Simulation summary

Crystal & Symmetry & Case & Method & Cell volume per atom [Å³ per atom] & experimental value \\
\hline
LiAl2Se3I & Cm, no. 8 & - & r²SCAN+rVV10 & 26.1 & - \\
Cs2HgI4 & P2_1/m, no. 11 & - & DFT-r2SCAN & 50.4 & Cs2HgI4 (P21): volume 50.80 Å³/atom (diffraction) \\
BaHg2Tl6 & P-31m, no. 162 & spin-paired calculation & r²SCAN+rVV10 & 29.3 & - \\
CuSe & P4/nmm, no. 129 & - & DFT-r2SCAN & 19.6 & CuSe (P63/mmc): volume 19.31 Å³/atom (diffraction) \\
ZnHf(BO3)2 & R-3, no. 148 & - & r²SCAN+rVV10 & 9.7 & - \\
RbNaSiO3 & Aea2, no. 41 & - & DFT-r2SCAN & 16.6 & - \\
MnPt4 & I4/m, no. 87 & - & DFT-r2SCAN & 15.1 & - \\
Zr5Te4 & I4/m, no. 87 & - & DFT-r2SCAN & 25.4 & volume 24.74 Å³/atom (293 K, diffraction) \\
Au2O3 & Fdd2, no. 43 & - & r²SCAN+rVV10 & 13.0 & volume 12.95 Å³/atom (diffraction) \\
Li8Sb3 & Immm & - & r²SCAN+rVV10 & 18.7 & - \\
RbBr3 & Pnnm, no. 58 & - & DFT-r2SCAN & 38.5 & - \\
K4SrSi3O9 & Ama2, no. 40 & - & DFT-r2SCAN & 15.3 & - \\